DFT results

crystal, space group, system, method, remark, result, observed
WMoPt3Al7, #149, (11-20) in-plane biaxial strain of -3%, PET-OMat-S (machine-learned potential), -, volume 14.9 Å³ per atom, -
Lu2FeGa8, P4/mmm, -, BLYP, -, energy of formation -0.29 eV per atom, -
LiAgSn2, #164, pressure: 1 GPa, DFT (PBE), -, volume 22.6 Å³ per atom, -
Ag, Fm-3m, -, RPBE, -, density of states within about 0.2 eV of the Fermi level 0.283 states/eV per atom; mean Fermi velocity 13.76 10⁵ m/s; shear modulus (Hill average) 23.42 GPa; Young's modulus (Hill average) 63.58 GPa; elastic constant C11 91.28 GPa; elastic constant C12 65.91 GPa, "shear modulus 30 GPa (bulk), Young's modulus 75.8 GPa (fcc), C11 124 GPa (A1, single crystal, 298 K, adiabatic), C12 90 GPa (fcc, single crystal)"
SnCdO2, -, ultrathin sheet, DFT (PBE), -, mean distance to the nearest neighbour 2.232 Å; height between the outermost atoms 1.741 Å; lattice constant a 4.163 Å; mean distance from the Cd site to its 4 nearest neighbours 2.204 Å, -
Ta5W2C7, R-3m, -, DFT (r2SCAN), -, energy of formation -0.46 eV per atom, -
Mg4SSe3, #8, -, PET-MAD-S 1.6 (machine-learned potential), -, energy of formation -1.52 eV per atom, -
double perovskite barium iron molybdenum oxide, #225, uniaxially strained by +1.5% along [111], DFT (PBE), -, computed band gap 0.00 eV, -
tetragonal potassium chlorostannate, #128, "+3% strain along [001], no Poisson relaxation", rSCAN, doubtful, hole mass (harmonic mean over directions) 2.495 m_e, -
Ru4Pt2NiAl7, P4mm, +1.2% uniaxial strain along [110], DFT (PBEsol), -, computed band gap 0.00 eV, -
CaPt2Cd, #225, -, optB88-vdW, -, volume 19.3 Å³ per atom, -
InGa2N3, #8, (100) in-plane biaxial strain of -2%, DFT (PBE), -, lattice constant a 5.815 Å; lattice constant b 9.815 Å; lattice constant c 5.666 Å; density 6.428 g/cm³; mean distance to the nearest neighbour 1.976 Å; shortest distance from Ga to its first shell of neighbours 1.919 Å, -
Pt2Bi, #129, (100) in-plane biaxial strain of -1%, PET-OMAD-S (machine-learned potential), -, volume 19.2 Å³ per atom, -
delafossite AgInO2, R-3m, -, DFT (PBEsol), without LO-TO splitting, top optical phonon 601 cm⁻¹, "highest zone-centre phonon 614 cm⁻¹ (3-layer polytype, powder, Raman)"
Mg2Sb2O5, P-3m1, -, rev-vdW-DF2, -, hole mass (harmonic mean over directions) 1.515 m_e, -
CoNiAl2, #123, pressure: 3 GPa, rSCAN, -, density of states within about 0.2 eV of the Fermi level 0.485 states/eV per atom; mean Fermi velocity 4.203 10⁵ m/s, -